Calculated properties

fcc copper | GFN1-xTB (tight binding) | aggregate compressional wave velocity V_P: 3.623 km/s | isotropic aggregate V_S: 1.635 km/s | Debye temperature Θ_D from the average sound velocity: 227.9 K [experiment: longitudinal speed of sound 4759 m/s (annealed), transverse speed of sound 2320 m/s (A1 (fcc)), Debye temperature 310 K (fcc, approximate, temperature dependent)]
HfTi3O8 [P-4m2], +1% biaxial strain in the (100) plane | GFN1-xTB (tight binding) | elastic strain energy: -1.152 meV/atom | mean in-plane stress σ_∥ (positive = tensile): -0.749 GPa
MoHfTi2C4 [#12], +2.4% uniaxial strain along [010] | r²SCAN | unit-cell parameter a: 10.28 Å | unit cell dimension b: 3.197 Å | c: 5.380 Å | density ρ: 7.981 g/cm³ | mean nearest-neighbor separation: 2.174 Å | minimum first-shell distance around Hf: 2.239 Å
tetragonal WSi2 [I4/mmm], -2% uniaxial strain along [100] | GGA-PBEsol | lowest zone-centre optic mode frequency (negative when imaginary): 269.9 cm-1
NiPdPtFe [#47], +2.4% biaxial strain in the (010) plane, other dimensions held | GGA-PBE | mean nearest-neighbor separation: 2.687 Å | minimum first-shell distance around Pt: 2.687 Å | first-shell Pt bond distance (max.): 2.761 Å
WC-type molybdenum mononitride [#187], -1% uniaxial strain along [1-100] | GGA-PBEsol | lowest zone-centre optic mode frequency (negative when imaginary): 502.5 cm-1
AlScN2 [#166], +1% uniaxial strain along [11-20] | PET-OMat-S (machine-learned potential) | elastic strain energy: 1.029 meV/atom | longitudinal stress in uniaxial tension (+) or compression (−): 3.351 GPa
InYSiGeO7 [#1] | B3LYP | theoretical electronic band gap: 5.11 eV
Pd4GeTi [#187] | AM05 | density of electronic states g(E) within roughly 0.2 eV on either side of the Fermi level: 0.724 states/eV per atom
Ru2Mo2CN3 [#156], at 4 GPa | GGA-PBE | atomic volume: 10.3 Å3/atom
ZrHf2SiO8 [#115] | DFT-LDA | theoretical electronic band gap: 1.67 eV
Ti2SiGe [P2/m], -2.4% uniaxial strain along [100] | GGA-PBEsol | atomic volume: 14.6 Å3/atom
InBi8LiTe14 [#10], -1.5% uniaxial strain along [010] | GFN1-xTB (tight binding) | elastic strain energy: 0.609 meV/atom | longitudinal stress in uniaxial tension (+) or compression (−): -0.450 GPa
Hg4Ni [#229], at 4.5 GPa | r²SCAN (remark: doubtful) | density of electronic states g(E) within roughly 0.2 eV on either side of the Fermi level: 0.237 states/eV per atom
anti-K2NiF4-type Ca4As2O, +1% uniaxial strain along [001] | HSE06@PBE | theoretical electronic band gap: 2.15 eV
GaInBSb3 [#44] | PET-MAD-S 1.6 (machine-learned potential) (remark: without LO-TO splitting) | highest Γ-point phonon frequency: 495 cm-1
VPbO3 [#99], +1.6% biaxial strain in the (110) plane | r2SCAN+rVV10 | theoretical electronic band gap: 0.42 eV
Hg3S2Se [P3m1] | MACE-MPA-0+D3(BJ) (machine-learned potential) | formation energy from the elements: -0.20 eV atom⁻¹
GaInBi2O6 [#187], at 6 GPa | SCAN | theoretical electronic band gap: 1.48 eV
WTi [#65] | vdW-DF-cx | density of electronic states g(E) within roughly 0.2 eV on either side of the Fermi level: 1.417 states/eV per atom | avg. Fermi velocity v_F: 3.994 10⁵ m/s
SnTiPb2O6 [#123], at 10 GPa | GGA-PBE | atomic volume: 12.6 Å3/atom
VInSrO4 [#107], at 5 GPa | r²SCAN (remark: doubtful: the cells may be in different spin or electronic states, so their differences needn't come from the stated change) | atomic volume: 12.6 Å3/atom
sodium chromium oxide [#12] | HSE | highest spin magnetic moment among all atomic sites: 2.875 Bohr magnetons
HgAgN [#187] | GGA-PBEsol | density of electronic states g(E) within roughly 0.2 eV on either side of the Fermi level: 0.117 states/eV per atom
rutile NbO2 [P42/mnm] | GGA-PBE | density ρ: 5.782 g/cm³ | mean nearest-neighbor separation: 2.030 Å | unit-cell parameter a: 4.958 Å | c: 2.919 Å | mean bond length between the Nb site and its 6 nearest neighbours: 2.060 Å [experiment: density 5.9 g/cm³ (rutile type), a = 4.84 Å (rutile)]
CPb2 [#74] | GGA-PBEsol | density ρ: 9.850 g/cm³ | mean nearest-neighbor separation: 2.235 Å | unit-cell parameter a: 2.836 Å | unit cell dimension b: 13.47 Å | c: 7.525 Å | mean distance between the Pb site and its first-shell neighbors: 2.603 Å
Ga2AsBi [#115] | GGA-PBE | atomic volume: 28.4 Å3/atom
Ni2PtCo [#25] | GGA-PBE | density of electronic states g(E) within roughly 0.2 eV on either side of the Fermi level: 1.384 states/eV per atom | avg. Fermi velocity v_F: 2.140 10⁵ m/s | spin polarisation in the vicinity of the Fermi level: -74.34 % | highest spin magnetic moment among all atomic sites: 1.889 Bohr magnetons
RuPdSi4 [R-3m] | MACE-MPA-0 (machine-learned potential) (remark: doubtful: it relaxed to a cell whose proportions differ from the given one's by over 8%) | atomic volume: 15.8 Å3/atom
InCdAlO4 [#160], at 7.5 GPa | r²SCAN | lowest zone-centre optic mode frequency (negative when imaginary): 66.52 cm-1
BST 50/50 [#38], +2% biaxial strain in the (001) plane | HSE | theoretical direct band gap: 3.711 eV [experiment: BaSrTi2O6 (alloy, Pm-3m): smallest direct gap 3.96 eV (film, optical transmittance)]
BaTmCo4O7 [Cc] | PBE+U | atomic volume: 13.7 Å3/atom